Calculated properties

Compound, Symmetry, System, Method, Remark, Result, experiment
Cd3ZnO4, Pm, +5.4% shear strain between [001] and [010], SOGGA11, -, calculated band gap E_g 0.34 eV, "unstrained Cd3ZnO4 (alloy, Fm-3m): optical gap = 2.8 eV"
tetragonal Lu3Ni2O6, "I4/mmm, #139", at the lattice parameters of La3Ni2O6, vdW-DF-cx, doubtful, net magnetization 0.02 μ_B/atom, -
orthorhombic Cd4PbSe5, "Imm2, #44", -, GGA-PBEsol, -, electron effective mass 0.60 m₀, -
monoclinic BiCl3FRb, "Cm, #8", -, HSE06, -, "calculated direct gap E_g,dir 4.495 eV; Voigt–Reuss–Hill shear modulus 8.37 GPa; modulus of elasticity (Hill average) 20.73 GPa; ν_H 0.239; polycrystalline longitudinal elastic wave velocity v_l 2.578 km/s; transverse acoustic velocity v_T in polycrystalline form 1.510 km/s", -
rhombohedral BaBiBrCd, "R-3m, #166", -, HSE06, -, enthalpy of formation -1.25 eV/atom, -
orthorhombic CoSe2, -, -, LDA, -, calculated band gap E_g 0.00 eV, "CoSe2 (Pa-3): band gap = 0 eV (a metal, no gap)"
Ag2O3, Fdd2, +1.5% uniaxial strain along [001], r²SCAN, -, atomic volume 12.6 Å³ per atom, unstrained Ag2O3 (Fdd2): volume = 12.36 Å³/atom (diffraction)
orthorhombic AlCl2CrO2, "Pmm2, #25", -, r²SCAN+D3(BJ), doubtful: two programs disagree under rVV10, electron effective mass 1.64 m₀, -
rhombohedral HfS6SnTi, "R3, #146", -, vdW-DF3-opt1, -, enthalpy of formation -1.19 eV/atom, -
Sn2TiSe4Te2, C2/m, -, r²SCAN+D3(BJ)-ATM+SOC, -, enthalpy of formation -0.57 eV/atom, -
rhombohedral CoHfNiSi3, "R3m, #160", at 6 GPa, r²SCAN, -, volume change -3.246 %, -
Y3Co2Zn, P4/mmm, -, HSE06, -, net magnetization 0.22 μ_B/atom, -